Simulation summary

GFN1-xTB (tight binding) run on AlGa2P3 (No. 156), -1% biaxial strain in the (0001) plane finished: strain energy Es = 2.135 meV/atom, average in-plane stress (σxx + σyy)/2 (tensile > 0) = -1.585 GPa
BEEF-vdW run on AuGaTe2 (I-42d) (remark: without LO-TO splitting) finished: highest phonon wavenumber at q = 0 (without LO–TO splitting) = 188 cm-1
r²SCAN run on ordered Sn0.6Si0.4 (No. 44), -0.5% uniaxial strain along [010] finished: atomic volume = 28.6 Å³ per atom
r²SCAN run on Br2Cs2F4Te (No. 139) finished: E_f = -2.19 eV/atom
r²SCAN run on Hf4RuV (No. 123) (remark: not the ground state) finished: crystallographic density Dx = 12.52 g/cm^3, average distance from each atom to its closest neighbor = 2.842 Å, lattice parameter a = 3.291 Å, unit-cell edge length c = 10.61 Å, avg. NN distance at the Hf site (14 neighbors) = 3.132 Å
GGA-PBEsol run on Pt5Rh (No. 189) finished: bulk elastic modulus = 284 GPa
HSE run on Ni2Si2Ti (No. 127), on the lattice of MoNi2Si2 finished: computed energy band gap = 0.00 eV
r²SCAN run on F2H8NP (No. 216) finished: atomic volume = 7.6 Å³ per atom
evGW0@r2SCAN run on MgGa2Se4 (I-42m) finished: computed energy band gap = 2.68 eV; vs experiment: MgGa2Se4 (defect chalcopyrite-like, tetragonal, I-4): band gap = 2.96 eV (powder, 300 K, UV-Vis-NIR diffuse reflectance)
LDA run on NiO2Pd (No. 166), +0.5% biaxial strain in the (0001) plane finished: atomic volume = 10.2 Å³ per atom
HISS run on CdGaZn2 (No. 123) (remark: without LO-TO splitting) finished: highest phonon wavenumber at q = 0 (without LO–TO splitting) = 245 cm-1
GGA-PBEsol run on GeTi2 (No. 194) finished: atomic volume = 15.2 Å³ per atom
r²SCAN run on B3V (No. 166) finished: bulk elastic modulus = 230 GPa
optB88-vdW run on AsInSeZn (No. 160) finished: lowest q = 0 optical phonon frequency ν_opt (minus sign if imaginary) = 56.11 cm-1
PET-MAD-S 1.6 (machine-learned potential) run on AsB4PSb2 (No. 25), at 6 GPa finished: atomic volume = 14.6 Å³ per atom
r²SCAN run on C4Nb2TaTi (No. 156) (remark: without LO-TO splitting) finished: highest phonon wavenumber at q = 0 (without LO–TO splitting) = 675 cm-1
HSE run on ordered Sc0.5Al0.5N (No. 156) finished: computed energy band gap = 4.44 eV
LDA run on Cd2MgSe2Te (No. 8) finished: computed energy band gap = 0.74 eV
r²SCAN run on In5Sn (C2/m) finished: atomic volume = 26.6 Å³ per atom
GGA-PBEsol run on K2Na2SnO4 (C2/m) finished: modulus of rigidity (Hill average) = 29.70 GPa, modulus of elasticity (Hill average) = 74.31 GPa, νH = 0.251, polycrystalline longitudinal elastic wave velocity vl = 5.006 km/s, polycrystalline transverse sound velocity = 2.888 km/s
MN12-SX run on Na2SrSbH (P4/mmm), on the lattice of Na2CaSbH finished: computed direct band gap = 1.787 eV
MACE-MPA-0 (machine-learned potential) run on Cd4Hg2S4SeTe (No. 1), +4.5% biaxial strain in the (001) plane, other dimensions held finished: lowest q = 0 optical phonon frequency ν_opt (minus sign if imaginary) = 18.00 cm-1
B3PW91 run on Cl6K2S (No. 225) finished: computed direct band gap = 3.527 eV
vdW-DF2 run on Ba2BiCd6Sb (No. 38) finished: E_f = -0.50 eV/atom